Computed values

HSE06 predicts that trigonal Ca$_{2}$(SO$_{4}$)$_{2}$·H$_{2}$O in No. 144 has a calculated smallest direct band-gap energy E$_{g}$,dir of 7.65 eV and a calculated E$_{g}$^SOC of 7.65 eV.
HSE06 gives tetragonal BiCu$_{2}$AlS$_{4}$ in No. 121 a calculated smallest direct band-gap energy E$_{g}$,dir of 1.59 eV, a calculated E$_{g}$^SOC of 0.71 eV and a calculated lowest direct bandgap including spin-orbit interaction of 1.22 eV.
r2SCAN gives Sr2BN2I in P21/m a calculated smallest direct band-gap energy E$_{g}$,dir of 3.17 eV and a calculated E$_{g}$^SOC of 3.03 eV.
HSE06 predicts that NiTi(PO4)2 in R3 has a calculated smallest direct band-gap energy E$_{g}$,dir of 3.62 eV.
r²SCAN+U predicts that triclinic NiP$_{2}$TeO$_{8}$ in No. 2 has a calculated smallest direct band-gap energy E$_{g}$,dir of 3.79 eV and a calculated E$_{g}$^SOC of 3.71 eV.
r²SCAN+rVV10 predicts that KHgI3·H2O in Pna21 has a calculated smallest direct band-gap energy E$_{g}$,dir of 2.05 eV and a calculated E$_{g}$^SOC of 1.80 eV.
HSE06 predicts that monoclinic Sn$_{2}$SeBrCl in No. 13 has a calculated smallest direct band-gap energy E$_{g}$,dir of 1.63 eV, a calculated E$_{g}$^SOC of 1.33 eV and a calculated lowest direct bandgap including spin-orbit interaction of 1.59 eV.
HSE06 gives rhombohedral RbNF$_{6}$ in No. 148 a calculated smallest direct band-gap energy E$_{g}$,dir of 4.66 eV and a calculated E$_{g}$^SOC of 4.62 eV.
HSE06 predicts that α-SnSe has a calculated smallest direct band-gap energy E$_{g}$,dir of 1.30 eV, a calculated E$_{g}$^SOC of 1.01 eV and a calculated lowest direct bandgap including spin-orbit interaction of 1.27 eV. As measured, it has a smallest direct gap of 1.07 eV (orthorhombic (GeS-type, Pnma), single crystal, 20 K, photoreflectance) and a band gap of 0.9 eV (orthorhombic GeS type).
HSE06 predicts that orthorhombic SOBr$_{2}$ in No. 29 has a calculated smallest direct band-gap energy E$_{g}$,dir of 3.65 eV and a calculated E$_{g}$^SOC of 3.56 eV.
HSE06 predicts that hexagonal Na$_{3}$Ba$_{3}$BiAs$_{2}$ in No. 189 has a calculated smallest direct band-gap energy E$_{g}$,dir of 1.32 eV, a calculated E$_{g}$^SOC of 1.04 eV and a calculated lowest direct bandgap including spin-orbit interaction of 1.04 eV.
GW (G0W0@r²SCAN) gives orthorhombic NaLi$_{2}$PO$_{4}$ in No. 62 a calculated smallest direct band-gap energy E$_{g}$,dir of 9.19 eV, a QP weight at the VBM of 0.82 and a Z$_{CBM}$ of 0.88.